Crystal, Symmetry, System, Method, Remark, Result, measured
CuGeIn₂O₆, P6̄m2, ε_biax = +2.4% in the (0001) plane, PBEsol, -, "density of states within about 0.2 eV of the Fermi level 0.158 states/eV per atom; spin polarisation near the Fermi level 31.06 %; largest spin moment on one atom 0.625 μB; energy relative to the unstrained cell 7.754 meV/atom; mean in-plane stress, positive in tension 4.529 GPa", -
GeSSnTe, Cm, uniaxially strained by -1% along [010], PBE, -, longest distance from S to its first shell of neighbours 2.742 Å; mean transverse strain 0.334 %, -
Cr₂O₉Sr₃Ti, P3̄m1, -, PBE+U, -, "calculated gap between filled and empty bands at the mesh's k-points, which can be wider than the band gap (0 if under 0.1 eV) 0.56 eV", -
Co₄Fe₅Ni, P4/mmm, -, WC, doubtful: it includes the strain energy of another functional's geometry, formation energy 0.0 eV/atom, -
O₆SnSr₂Ta, P4/mmm, -, PBEsol, -, lattice constant a 4.063 Å; lattice constant c 8.210 Å; density 6.996 g/cm³; mean distance to the nearest neighbour 2.185 Å, -
Mg₃Te₈Zn₅, Pm, -, MACE-MPA-0 (machine-learned potential), -, shear modulus (Hill average) 17.38 GPa; Young's modulus (Hill average) 45.81 GPa; Poisson's ratio (Hill average) 0.318; longitudinal speed of sound in a polycrystal 3.739 km/s; transverse speed of sound in a polycrystal 1.933 km/s; elastic Debye temperature 203.6 K, -
LaYO3, C2/m, -, PW91, doubtful, electron effective mass 1.44 m_e, -
hcp Ta, P63/mmc, -, r2SCAN, -, volume 19 Å³/atom, "Ta (P-421m): volume 18.44 Å³/atom (295 K, diffraction)"